Computed values

Compound, Symmetry, System, Method, Remark, net magnetic moment μ [Bohr magnetons per atom], experiment
NiGaO3, "P63/mmc, hexagonal", on the lattice of MnGaO3, PBEsol, -, 0.20, -
Au6Ni5, "Immm, orthorhombic", -, r²SCAN, -, 0.24, -
Ir3Co, "I4/mmm, tetragonal", +1% uniaxial strain along [001], r²SCAN, -, 0.66, -
Nb3Mn5Co3Zn, "P3m1, trigonal", -1.5% uniaxial strain along [0001], PBEsol, -, 0.09, -
L21 Co2FeSi, -, +5.4% shear strain between [001] and [110], HSE06, -, 1.50, "unstrained Co2FeSi (Heusler L2_1, Fm-3m): saturation moment per atom = 1.5 μB (low temperature magnetometry)"
Sc4CoCu3, "P4/mmm, tetragonal", -3.6% biaxial strain in the (001) plane, WC, -, 0.03, -
UIr, "P21/c, monoclinic", +1.5% uniaxial strain along [010], optPBE-vdW, -, 0.68, unstrained UIr (P21/c): net moment = 0.25 μB/atom
MnBi2O6, "P-31m, trigonal", on the lattice of MgBi2O6, r²SCAN+SOC, -, 0.33, -
CeCuHf2N4, Cmcm, -, r²SCAN, -, 0.07, -
ReCl6, "P-31m, trigonal", "+2% biaxial strain in the (0001) plane, other dimensions held", PBEsol+SOC, -, 0.11, -
TiMnO4, "P21/c, monoclinic", +2% biaxial strain in the (001) plane, HSE06, -, 0.00, -
CrAu5, Cmmm, -, TM, -, 0.70, -
D019 MoCo3, -, -, LDA, -, 0.00, -
LaCmBr3Cl3, P-6, "+3% uniaxial strain along [11-20], other dimensions held", HSE06, -, 0.88, -
NpO2F2, R-3m, +1% uniaxial strain along [11-20], rVV10, -, 0.20, -
NaMnAsO4, "I-4, tetragonal", -, MVS, -, 0.71, -
Mg2MnCl6, "C2/m, monoclinic", spins alternating (010) planes, B3PW91, -, 0.00, -
RuAuF6, "R-3, rhombohedral", -, TM, -, 0.38, -
OsInO4, "P21/c, monoclinic", -, r²SCAN, -, 0.42, -
CuFeBi, "P4/nmm, tetragonal", "+1.6% uniaxial strain along [001], other dimensions held", PBEsol+SOC, -, 0.81, -
Fe6PtPd, "Fm-3m, cubic", -, MS2, -, 2.22, -
UFeS3, "Cmcm, orthorhombic", "+2.4% uniaxial strain along [001], other dimensions held", r²SCAN, doubtful: it relaxed to a cell whose proportions differ from the given one's by over 8%, 1.20, -
Co2AgCu, "R-3m, rhombohedral", spins up-down-up-down, PBEsol, -, 0.00, -
Mn3Mg3Se2Te4, "Cm, monoclinic", -, PBEsol, -, 1.25, -